HSE06 run on In3N8Sc5 (P4mm), S_{N} defect (site 8 of 8), 6.25% S-doped finished: calculated largest E_g near the Fermi energy = 0.211 eV, calculated occupied-unoccupied gap = 0.000 eV
HSE06 run on AlAs8BGa6 (Pm), neutral As_{Al} defect, simulation box of 64 atoms (remark: doubtful) finished: calculated largest E_g near the Fermi energy = 0.706 eV
WC run on Ga2In2S3Se, sheet finished: calculated largest E_g near the Fermi energy = 1.733 eV, calculated occupied-unoccupied gap = 1.733 eV
HSE06 run on Al3As2Ga3P4 (Cm) finished: calculated largest E_g near the Fermi energy = 2.122 eV, calculated occupied-unoccupied gap = 2.122 eV
HSE06 run on Ba4B2N4O (Cmce) finished: calculated largest E_g near the Fermi energy = 4.002 eV, calculated occupied-unoccupied gap = 4.002 eV
r2SCAN+D3(BJ) run on O3RuTi (R-3) finished: calculated largest E_g near the Fermi energy = 0.455 eV, calculated occupied-unoccupied gap = 0.455 eV
HSE06 run on Ba3O9Ti2Zr (Amm2) finished: calculated largest E_g near the Fermi energy = 4.175 eV, calculated occupied-unoccupied gap = 4.175 eV
HISS run on FeO6RaTe (P312) finished: calculated largest E_g near the Fermi energy = 3.999 eV, calculated occupied-unoccupied gap = 3.999 eV, largest single-site spin moment (m_max) = 1.932 Bohr magnetons
HSE06 run on Al6AsN2P3 (Cm), neutral P_{N} defect (site 2 of 2), simulation box of 36 atoms finished: calculated largest E_g near the Fermi energy = 1.455 eV, calculated occupied-unoccupied gap = 1.455 eV
HSE06 run on AsCsMg4P2 (P4/mmm), Ge_{As} defect, substituted fraction x = 1/4 finished: calculated largest E_g near the Fermi energy = 1.455 eV, calculated occupied-unoccupied gap = 0.000 eV, total spin magnetic moment of the cell = 1 Bohr magnetons, largest single-site spin moment (m_max) = 0.213 Bohr magnetons
GW (G0W0@r2SCAN) run on AlInSe3 (Cmc2_1), neutral Se_{Al} defect, simulation box of 30 atoms finished: calculated largest E_g near the Fermi energy = 0.950 eV, calculated occupied-unoccupied gap = 0.950 eV
HSE12 run on Al2S2Se (I4_1md), neutral S_{Se} defect, simulation box of 40 atoms finished: calculated largest E_g near the Fermi energy = 4.216 eV, calculated occupied-unoccupied gap = 4.216 eV
r²SCAN run on Sc3InAl2N6 (P-3m1), neutral Al-on-Sc antisite (site 2 of 2), 48-atom cell finished: calculated largest E_g near the Fermi energy = 1.718 eV, calculated occupied-unoccupied gap = 1.718 eV
HSE06 run on Cu3Nb2O8 (P-1), Be_{Cu} defect (site 1 of 2), substituted fraction x = 1/6 (remark: not the ground state; doubtful) finished: calculated largest E_g near the Fermi energy = 2.845 eV; vs measured: Cu3Nb2O8 (P-1): band gap = 2.5 eV (film, 145 nm, 295 K, UV-vis absorption edge)
LDA+U run on B2F8V (C2/m), neutral F_{i} defect, simulation box of 33 atoms finished: calculated largest E_g near the Fermi energy = 1.960 eV, calculated occupied-unoccupied gap = 0.691 eV
HSE06 run on beryllium oxide (P4_2/mnm), Fe_{Be} defect, substituted fraction x = 1/16 (remark: doubtful) finished: calculated largest E_g near the Fermi energy = 4.213 eV; vs measured: undoped BeO (P63mc): band gap = 10.59 eV (ground-state structure, not zinc-blende)